* GaP, film with its surfaces parallel to the (10-10) planes, approximately 10 Å thick, with Sb on the outermost P sites: PBEsol average distance from each atom to its closest neighbor 2.377 Å, distance between the outermost atomic planes 9.111 Å, substituent–host nearest-neighbor distance in the film 2.544 Å
* KNaSe in F-43m, (110) surface, 10.3 Å thick layer: PBE+D3(BJ) conduction band minimum below the vacuum level 1.40 eV
* Li$_{5}$CuCl$_{6}$ in P3m1, neutral vacant Li site (site 3 of 5), supercell of 36 atoms: vdW-DF total magnetic moment per cell 1 Bohr magnetons, highest spin magnetic moment among all atomic sites 0.230 Bohr magnetons
* orthorhombic GeSe, two-dimensional structure, 2L: HSE06 conduction band minimum below the vacuum level 3.36 eV [experiment: GeSe (Pnma): electron affinity 4.27 eV (ionisation energy less the band gap)]
* ZnO, neutral Cu at an interstitial site, Zn-rich case, periodic cell with 36 atoms: PBE+D3(BJ) (remark: doubtful: it includes the strain energy of another functional's geometry) energy of formation 3.28 eV
* NaLaO2 in R-3m, (11-20) surface, 5.5 Å film: PBEsol average distance from each atom to its closest neighbor 2.318 Å, distance between the top and bottom atomic planes of the slab 3.533 Å, shortest nearest-neighbor distance 2.238 Å
* Fe in Fm-3m, (001) surface, 3.4 Å thick layer: PBE (remark: doubtful: it includes the strain energy of another functional's geometry) surface energy γ 2.18 J m-2 [experiment: Fe (phase not stated): mean surface energy 2 J/m² (solid, at elevated temperature)]
* Ge$_{2}$SiN$_{4}$ in I-42d, neutral Li at an interstitial site, pure-element reservoirs, 28-atom supercell: PET-OMat-S+D3(BJ) (machine-learned potential) energy of formation 1.14 eV
* MgO$_{2}$ in R-3m: HSE06@PBE calculated direct gap E$_{g}$,dir 4.699 eV [experiment: MgO2 (Pa-3): optical gap 4.41 eV (nanostructure, UV-Vis absorption)]
* HfSn$_{3}$Si$_{2}$Ge$_{2}$O$_{16}$ in Pmm2: mBJ direction-averaged hole mass m$_{h}$ (harmonic mean) 1.870 mₑ
* W$_{2}$MoTe$_{3}$Se$_{3}$, two-dimensional structure: HSE06 calculated E$_{g}$ 1.77 eV
* SnGeSiN$_{4}$ in P2$_{1}$/m, (010) surface, 7.9 Å thick layer: HSE03 conduction band minimum below the vacuum level 5.31 eV